Simulation summary

When MgCdCl2 (P6_3/mmc, hexagonal) is calculated with optB86b-vdW, the atomic volume is 28 A^3/atom.
When Ge5Si10C (P3m1, trigonal) ((0001)-plane biaxial strain: -1%) is calculated with hybrid DFT (HSE06), the calculated band gap is 0.0 eV.
When Fr4CdP2 (R-3m, rhombohedral) is calculated with DFT (PBEsol) (remark: without LO-TO splitting), the maximum zone-center phonon frequency (no LO-TO splitting) is 338 cm-1.
We ran DFT (PBEsol) on Ti2SnN (P6_3/mmc, hexagonal) ((0001)-plane biaxial strain: -1%) and found that its calculated band gap is 0.0 eV.
When MnCr6Al6 (Immm, orthorhombic) (in the MnCr6Ga6 lattice) is calculated with DFT (LDA) (remark: doubtful), the spin polarization near the Fermi level is 7.08 %.
We ran PET-MAD-S 1.6 (machine-learned potential) on La4Rh2Cu3Au (Cm, monoclinic) ((001)-plane biaxial strain: -1%) and found that its atomic volume is 22 A^3/atom.
We ran HSE12s on Ga2TeSe (P-3m1, trigonal) (remark: doubtful: the result may owe much to the strain of another method's geometry) and found that its calculated band gap is 1.1 eV. In the lab, GaTe0.5Se0.5 (alloy, monoclinic, C2/m) shows a band gap of 1.8 eV (nanostructure, photoluminescence).
We ran DFT (r2SCAN) on Al2Te3 (I4_1md, tetragonal) (+3.6% uniaxial deformation along [110]) and found that its energy relative to the unstrained structure is 2.805 meV atom⁻¹ and its uniaxial stress (tension positive) is 0.750 GPa.
We ran DFT (LDA) on C22H10Cl4N2 (P-1, triclinic) (at 3 GPa) and found that its m_e* is 1.40 m_0.
When CsH (Pm-3m, cubic) ((111)-plane biaxial strain: +1%) is calculated with DFT (PBEsol), the length of lattice vector a is 3.746 Å, the volumetric mass density is 4.232 g/cm^3, the ⟨d_NN⟩ is 3.205 Å, the shortest H–neighbor distance in the first coordination shell is 3.205 Å, the maximum distance from H to its first-shell neighbors is 3.256 Å and the ε_⊥ (normal to the (111) plane) is -0.774 %. When unstrained CsH (Fm-3m) is measured, the density is 3.41 g/cm³ (298 K). When unstrained CsH (Pm-3m) is measured, a = 3.82 Å (powder, 100 K).
We ran DFT (PBEsol) on BaZnCdGa2 (Imm2) (on the lattice of BaZnInGa2) and found that its Debye temperature from elastic constants is 246.8 K.
When Zn2CdS3 (Cmc2_1, orthorhombic) is calculated with Stillinger-Weber (force field), the atomic volume is 21 A^3/atom.
We ran MACE-MPA-0 (machine-learned potential) on CuCd2GaS4 (I-42m) (-1% uniaxial strain along [001]) and found that its atomic volume is 23 A^3/atom.
We ran PET-OMAD-S (machine-learned potential) on orthorhombic BeSiN2 (Pna2_1, orthorhombic) (-2.4% uniaxial deformation along [010]) and found that its atomic volume is 8 A^3/atom. Measurements on unstrained BeSiN2 (Pna21) find a volume of 8.36 Å³/atom (diffraction).
When Cu2ZnGeS4 (Ama2, orthorhombic) ((100)-plane biaxial strain: -0.75%) is calculated with PET-OMat-S (machine-learned potential), the energy relative to the unstrained structure is 0.509 meV atom⁻¹ and the average in-plane normal stress (+ tensile, − compressive) is -0.546 GPa.
When SrSn3Ti4O12 (Amm2, orthorhombic) is calculated with DFT (r2SCAN), the volumetric mass density is 5.149 g/cm^3, the ⟨d_NN⟩ is 1.960 Å, the length of lattice vector a is 7.630 Å, the cell parameter along the b axis is 7.592 Å, the cell length c is 9.210 Å and the mean first-shell distance at the Sn site is 2.442 Å.
When Mg4Zn3O7 (R-3m, rhombohedral) (-3% biaxial strain in (0001), no Poisson relaxation) is calculated with rigid-ion Morse (force field), the energy relative to the unstrained structure is 24.57 meV atom⁻¹ and the average in-plane normal stress (+ tensile, − compressive) is -15.18 GPa.
We ran hybrid DFT (HSE06) on Sr2RuZnO6 (I4/m) and found that its ΔE_f is -1.8 eV atom⁻¹.
We ran revTPSS on Ba2TiSnO6 (P4/mmm) (P4/mmm order with 33% unlike pairs) and found that its calculated band gap is 2.0 eV.
We ran DFT (r2SCAN) on LiSeAsTe (Cm) (remark: doubtful: the gap is so narrow that the bands may be crossed or inverted) and found that its calculated minimum direct energy gap is 0.337 eV.
We ran BEEF-vdW on Mn2IrCo2PdGa2 (Pmmm, orthorhombic) and found that its average DOS within approximately ±0.4 eV of the Fermi level is 0.485 states/eV per atom, its spin polarization near the Fermi level is 29.44 % and its highest spin moment of any atom is 3.371 μ_B.
When Na3MoO4 (I-42m) is calculated with hybrid DFT (HSE06), the highest spin moment of any atom is 0.693 μ_B.
When BaHgP (P63/mmc) is calculated with DFT (LDA), the ΔE_f is -0.8 eV atom⁻¹.
When SnCd2HgS4 (I-42m) is calculated with rMS-RPBEl, the ΔE_f is -0.3 eV atom⁻¹.